With r2SCAN, we obtain for TiVO4 (space group P21/c) (+1.5% biaxial strain in the (001) plane, other dimensions held) a max. atomic spin moment m_s of 0.995 μB. Calculations on wurtzite InSb with AM05 yield a cell volume per atom of 35.4 Å^3/atom. When InSb (F-43m) is measured, the volume is 34.12 Å³/atom (diffraction). With PBEsol, we obtain for ZrSiO4 (space group F-43m) a m_e* of 0.67 mₑ. With GFN1-xTB (tight binding), we obtain for rutile (TiO2) (biaxially strained by +1.5% in the (001) plane) (remark: without LO-TO splitting) an ω_max(Γ) of 640 cm-1. In experiments on unstrained TiO2 (rutile, P42/mnm), the highest zone-centre phonon is 826 cm⁻¹ (Raman-active B2g mode). With PBEsol, we obtain for Ga5ScN6 (space group P3m1) a computed energy gap of 1.88 eV. Calculations on Ta8CN7 (space group Pm) (uniaxial strain ε = +3% along [100]) with r2SCAN yield a near-Fermi-level density of states (DOS, window half-width ≈ 0.4 eV) of 0.244 states/eV per atom, a strain-induced change in total energy of 9.678 meV atom⁻¹ and a tension-positive uniaxial stress of 7.942 GPa. With PBE, we obtain for In2PAs (space group I-42d) (+1% uniaxial strain along [001]) a strain-induced change in total energy of 0.372 meV atom⁻¹ and a tension-positive uniaxial stress of 0.493 GPa. Calculations on PtAl4 (space group C2/m) (under 10 GPa) with PET-OMAD-S (machine-learned potential) yield a cell volume per atom of 14.1 Å^3/atom. Calculations on SnSi3O8 (space group C2) with RPBE (remark: doubtful: it includes the strain energy of another functional's geometry) yield a heat of formation of -2.27 eV/atom. Calculations on ZrTiO4 (space group P2/c) (+1.2% biaxial strain in the (001) plane) with rigid-ion Morse (force field) yield a strain-induced change in total energy of 4.080 meV atom⁻¹ and a half-trace of the in-plane stress tensor (compression negative) of 4.188 GPa. With PET-MAD-S 1.6+D3(BJ) (machine-learned potential), we obtain for Li4AgF5 (space group C2/m) (biaxially strained by +1.5% in the (001) plane) a strain-induced change in total energy of 1.423 meV atom⁻¹ and a half-trace of the in-plane stress tensor (compression negative) of 1.540 GPa. Calculations on LuBi2O4Cl (space group P4/mmm) with PBE (remark: without LO-TO splitting) yield an ω_max(Γ) of 535 cm-1. With LDA, we obtain for SnPtSe4 (space group P-3m1) a near-Fermi-level density of states (DOS, window half-width ≈ 0.2 eV) of 0.199 states/eV per atom. With PET-MAD-S 1.6 (machine-learned potential), we obtain for Li4Cd2CS2 (space group P4/mmm) a softest optical mode frequency at q = 0 (negative if unstable) of -81.28 cm-1. Calculations on GeSi2N4 (space group Pm) with PBE0@PBE yield a computed lowest direct band-gap energy E_dir of 6.130 eV. Calculations on MoRu9 (space group P-6m2) (biaxially strained by -1.5% in the (0001) plane) with PET-OMat-S (machine-learned potential) yield a cell volume per atom of 13.7 Å^3/atom. Calculations on Ni3In2Bi2 (space group C2/m) (biaxially strained by +2.4% in the (010) plane) with PBEsol yield a computed energy gap of 0.00 eV. Calculations on NiAs-type TiTe (space group P63/mmc) with PBEsol (remark: doubtful) yield an avg. Fermi velocity v_F of 2.064 10⁵ m/s. Calculations on orthorhombic ZnSiN2 (space group Pna21) (uniaxial strain ε = +1.5% along [010]) with PBE yield an a-axis lattice constant of 5.258 Å, a unit-cell parameter b of 6.405 Å, a cell parameter along the c axis of 5.059 Å, a theoretical density of 4.737 g/cc, an average distance from each atom to its closest neighbor of 1.834 Å and a distance from silicon to the closest atom in its first coordination shell of 1.753 Å. As measured, ZnSiN2 (Pna21) has a = 5.246, b = 6.28, c = 5.022 Å (powder XRD, on the paper's own axes). With GFN1-xTB (tight binding), we obtain for SnSi2 (space group I-4m2) (+1.6% biaxial strain in the (110) plane) a softest optical mode frequency at q = 0 (negative if unstable) of 39.45 cm-1. With PBE, we obtain for Eu3FeO (space group Pm-3m) (same cell size and shape as Eu3GaO) (remark: doubtful) a near-Fermi-level density of states (DOS, window half-width ≈ 0.2 eV) of 2.777 states/eV per atom and a spin polarization P close to the Fermi level of 21.50 %. Calculations on 2H-SiC (initially wurtzite) with PBE yield an energy relative to the R3m phase of 3.39 meV atom⁻¹. Calculations on W2SeTe3 (space group P3m1) (under 2 GPa) with PBE+D3(BJ) yield a relative volume change of -3.500 %. With LDA (VWN), we obtain for MgZn3O4 (space group Pmm2) a m_e* of 0.20 mₑ. With revPBE, we obtain for MgZnGe2O6 (space group R3) (remark: doubtful) a hole effective mass m_h* harmonically averaged over directions of 2.886 mₑ. With PBEsol, we obtain for Hf6BSnSi (space group P-6) (same cell size and shape as Ti6BSnSi) an average distance from each atom to its closest neighbor of 2.506 Å and an average first-shell bond length around the Hf site of 2.764 Å. Calculations on Bi7Sb (space group R3m) with r2SCAN yield a cell volume per atom of 36.1 Å^3/atom. With SevenNet-0 (machine-learned potential), we obtain for NbVZn6 (space group P4/mmm) ((001) biaxial strain, ε_∥ = +3%, ε_⊥ = 0) a strain-induced change in total energy of 19.52 meV atom⁻¹ and a half-trace of the in-plane stress tensor (compression negative) of 6.528 GPa. Calculations on KTlH4N2 (space group Pm) with PET-OMat-S (machine-learned potential) (remark: without LO-TO splitting) yield an ω_max(Γ) of 3388 cm-1. With PBE, we obtain for Sc2InAl2N5 (space group Immm) a computed lowest direct band-gap energy E_dir of 1.570 eV. Calculations on CoSi (space group Fm-3m) with PBE yield a cell volume per atom of 12.6 Å^3/atom. Calculations on Pb2SSe (space group R-3m) with PBEsol yield a theoretical density of 8.069 g/cc, an average distance from each atom to its closest neighbor of 2.982 Å, an a-axis lattice constant of 4.245 Å, a cell parameter along the c axis of 20.79 Å and a minimum distance from Pb to any other atom of 2.962 Å.